Calculated properties

Ba2P2O7 (C2/c) by DFT (r2SCAN) -> density 4.42 g/cm³, energy above competing phases 18 meV/atom, cohesive energy 5.79 eV/atom [lab value: Ba2P2O7 (orthorhombic, Pnma): density = 3.9 g/cm³ (293 K)]
ZrSnBr₆ (P312) by r2SCAN+rVV10 -> density 4.25 g/cm³, energy above competing phases -1 meV/atom, cohesive energy 3.59 eV/atom
Li5AgO3 (P21/m) by DFT (r2SCAN) -> formation energy -1.66 eV/atom
SiO2: α-quartz with 2 N, 1 P and 1 H added, and 1 O and 1 Si removed, in charge state +1, structure 0deffc by our DFT code (PBEsol) -> energy from the start -2.60 eV
Bi2Si6O15 (P63/m) by DFT (r2SCAN) -> formation energy -2.65 eV/atom
AlSiAsSe (P3̄m1) by HSE06+D3 -> magnetic moment 0.00 μB/atom
Ca₂MgGe₂ (201) (P4/mbm) by PET-MAD -> transition-state energy for splitting NH3 by a learned potential, which relaxed the structures 0.13 eV, adsorption energy of whole NH3 by a learned potential, which relaxed the structures -0.84 eV, energy of NH3's fragments side by side by a learned potential, which relaxed the structures -0.67 eV
SiMe3(NHtBu), 150 °C by PySCF (B3LYP, small basis) -> saddle energy on oxide 0.67 eV, reaction energy on oxide -0.81 eV, log10 of the selectivity for oxide 11.9
Ba₂YGaTe₅ (Cmc2₁), H interstitial (Hᵢ) by the study of a defect (r2SCAN+rVV10, against HSE06's band edges) -> defect's formation energy in mid-gap, under the growth that favours it 1.39 eV, formation energy of interstitial H⁺ at the valence-band top 0.84 eV
magnesium aluminate (R3̄m) by DFT (r2SCAN) -> volume 10.4 Å³/atom [lab value: MgAl2O4 (Fd-3m): volume = 9.87 Å³/atom (diffraction)]
CsLiCdS2 (I-4m2), neutral Cd vacancy, Cd-rich by r2SCAN+rVV10 -> formation energy 3.50 eV
BaIrAl (P4/nmm), no spin by DFT (r2SCAN) -> formation energy -0.61 eV/atom
AcPd₂Al (Pnma) by DFT (r2SCAN) -> formation energy -0.87 eV/atom
CsPd3Te2 (P-3m1), (0001) surface, another cut by r2SCAN+rVV10 -> surface energy 0.67 J/m2
lithium orthoniobate (P2/c) by r2SCAN+rVV10 -> density 4.02 g/cm³, energy above competing phases 6 meV/atom, cohesive energy 5.54 eV/atom
Li₅TcO₆ (C2/m) by hybrid DFT (HSE06) -> calculated least direct gap 2.71 eV